## chalcopyrite CuGaSe2 (I-42d)
HSE06 results
total (electronic + ionic) dielectric constant: 10
expt.: static permittivity 11 (chalcopyrite, 300 K, directional average, (2 perpendicular + parallel)/3, IR reflectivity)

## hexagonal yttrium indate (#185)
r²SCAN results
total (electronic + ionic) dielectric constant: 13
expt.: static permittivity 10 (hexagonal, 298 K, impedance analysis)

## fluorite cadmium difluoride (#225)
GGA-PBEsol results
total (electronic + ionic) dielectric constant: 9
expt.: static permittivity 8 (cubic fluorite, radio-frequency impedance)

## LiBaF3 (Pm-3m)
PBE+D3 results
total (electronic + ionic) dielectric constant: 16
expt.: static permittivity 11.71 (cubic)

## ZnTe (zinc telluride)
revPBE results
total (electronic + ionic) dielectric constant: 12
expt.: static permittivity 10.4 (zincblende)

## cristobalite-type boron orthophosphate
GGA-PBE results
total (electronic + ionic) dielectric constant: 5

## TlCl (thallium monochloride) (#221)
GGA-PBEsol results
total (electronic + ionic) dielectric constant: 58
expt.: static permittivity 31.9 (table mostly at 300 K)

## Eu2W3O12 (C2/c)
HSEsol results
total (electronic + ionic) dielectric constant: 11